Calculated properties

Compound  Symmetry  Case  Theory  Remark  Result  experimental value
tetragonal BeZnSe2  P-4m2, No. 115  -  PET-MAD-S 1.6 (machine-learned potential)  -  average κ_L at 300 K 24.88 W m-1 K-1; κ_L perpendicular to c at 300 K 27.38 W m-1 K-1; c-axis component of the lattice thermal conductivity tensor at 300 K 19.88 W m-1 K-1; mean phonon thermal conductivity κ_ph at 300 K, excluding phonon-isotope scattering 27.77 W m-1 K-1  -
tetragonal GaAl2As2Sb  I-4m2, No. 119  -  r2SCAN  -  average κ_L at 300 K 35.86 W m-1 K-1; κ_L perpendicular to c at 300 K 38.72 W m-1 K-1; mean phonon thermal conductivity κ_ph at 300 K, excluding phonon-isotope scattering 36.60 W m-1 K-1  -
BaScCuS3  Cmcm  -  PET-MAD-S 1.6 (machine-learned potential)  -  average κ_L at 300 K 3.031 W m-1 K-1; mean phonon thermal conductivity κ_ph at 300 K, excluding phonon-isotope scattering 3.050 W m-1 K-1  -
α-LiAlO2  R-3m, No. 166  -  PBEsol  -  average κ_L at 300 K 24.23 W m-1 K-1; κ_L perpendicular to c at 300 K 31.29 W m-1 K-1; c-axis component of the lattice thermal conductivity tensor at 300 K 10.10 W m-1 K-1; mean phonon thermal conductivity κ_ph at 300 K, excluding phonon-isotope scattering 25.25 W m-1 K-1  LiAlO2 (P41212): thermal conductivity = 13.5 W/(m K) (300 K, experimental value quoted from Ortiz et al.)
Mg2ZnAs2  P3m1  -1.5% biaxial strain in the (0001) plane  r2SCAN  -  average κ_L at 300 K 2.140 W m-1 K-1; κ_L perpendicular to c at 300 K 2.553 W m-1 K-1; c-axis component of the lattice thermal conductivity tensor at 300 K 1.313 W m-1 K-1; mean phonon thermal conductivity κ_ph at 300 K, excluding phonon-isotope scattering 2.164 W m-1 K-1  -
orthorhombic SnGeO4  Pmn21, No. 31  -  PET-OMat-S (machine-learned potential)  -  average κ_L at 300 K 16.64 W m-1 K-1; mean phonon thermal conductivity κ_ph at 300 K, excluding phonon-isotope scattering 17.12 W m-1 K-1  -
orthorhombic GaAl2N3  Imm2, No. 44  under 9 GPa  PET-MAD-S 1.6 (machine-learned potential)  -  average κ_L at 300 K 134.2 W m-1 K-1; mean phonon thermal conductivity κ_ph at 300 K, excluding phonon-isotope scattering 142.4 W m-1 K-1  -
rhombohedral TiSiC2  R3m, No. 160  under 6 GPa  PET-OMat-S (machine-learned potential)  -  average κ_L at 300 K 86.31 W m-1 K-1; κ_L perpendicular to c at 300 K 103.7 W m-1 K-1; c-axis component of the lattice thermal conductivity tensor at 300 K 51.55 W m-1 K-1; mean phonon thermal conductivity κ_ph at 300 K, excluding phonon-isotope scattering 93.61 W m-1 K-1  -
Si3GeO8  R-3  -  r2SCAN  doubtful: two programs disagree under PBEsol  average κ_L at 300 K 15.64 W m-1 K-1; c-axis component of the lattice thermal conductivity tensor at 300 K 18.30 W m-1 K-1; mean phonon thermal conductivity κ_ph at 300 K, excluding phonon-isotope scattering 15.97 W m-1 K-1  -
tetragonal InGaSb2  P-4m2, No. 115  superlattice with a 3 + 3 repeat  PBEsol  -  average κ_L at 300 K 8.797 W m-1 K-1; κ_L perpendicular to c at 300 K 9.751 W m-1 K-1; c-axis component of the lattice thermal conductivity tensor at 300 K 6.891 W m-1 K-1; mean phonon thermal conductivity κ_ph at 300 K, excluding phonon-isotope scattering 8.874 W m-1 K-1  Ga0.5In0.5Sb (alloy, F-43m): thermal conductivity = 0.053 W/(cm K), or 5.3 W/(m K) (polycrystal, 300 K)
orthorhombic CaO2  Immm, No. 71  (100) in-plane biaxial strain of -0.75%  PET-OMat-S (machine-learned potential)  -  average κ_L at 300 K 11.04 W m-1 K-1; mean phonon thermal conductivity κ_ph at 300 K, excluding phonon-isotope scattering 11.15 W m-1 K-1  -
chalcopyrite MgSnAs2  I-42d  -  PET-OMAD-S (machine-learned potential)  -  average κ_L at 300 K 9.008 W m-1 K-1; κ_L perpendicular to c at 300 K 9.006 W m-1 K-1; c-axis component of the lattice thermal conductivity tensor at 300 K 9.011 W m-1 K-1; mean phonon thermal conductivity κ_ph at 300 K, excluding phonon-isotope scattering 9.147 W m-1 K-1  -